Mg₂CuAu₄ in I4/mmm, No. 139 was studied in optB86b-vdW, where its volume per atom equals 17.7 Å³ per atom.
Within r2SCAN, Ga5AlN2Sb4 in P3m1 is found to have a volume per atom of 22.9 Å³ per atom.
Within PET-OMAD-S (machine-learned potential), Mg2SnTe3 in Immm is found to have a volume per atom of 27.5 Å³ per atom.
TiNiAl in P6₃/mmc, No. 194 was studied in r2SCAN+rVV10, where its volume per atom equals 13.6 Å³ per atom.
BaMgCu₂ in R3̄m, No. 166 was studied in LDA, where its volume per atom equals 22.8 Å³ per atom.
Within PET-OMat-S (machine-learned potential), L12 Ni3Ge in Pm-3m (+1.6% uniaxial strain along [111]) is found to have a volume per atom of 11.5 Å³ per atom.
Within PET-MAD-S 1.6 (machine-learned potential), ZrTi3N2 in Amm2 is found to have a volume per atom of 13.2 Å³ per atom.
Within r2SCAN, CaPtGe in Imm2, No. 44 is found to have a volume per atom of 19.8 Å³ per atom. Experimentally, CaPtGe (Pnma) has a volume of 19.59 Å³/atom (diffraction).